Within r2SCAN, LiMnPO4 [Pna21] is found to have a theoretical density of 2.96 g/cm³, an energy above the convex hull of competing phases of 29 meV per atom and a crystal binding energy relative to isolated atoms of 5.20 eV atom⁻¹. Measurements on LiMnPO4 (lithiophilite, Pnma) find a density of 3.34 g/cm³. perovskite SrVO3 was studied in r2SCAN, where its mean atomic volume equals 11 Å3/atom. Experimentally, it has a volume of 11.32 Å³/atom (diffraction).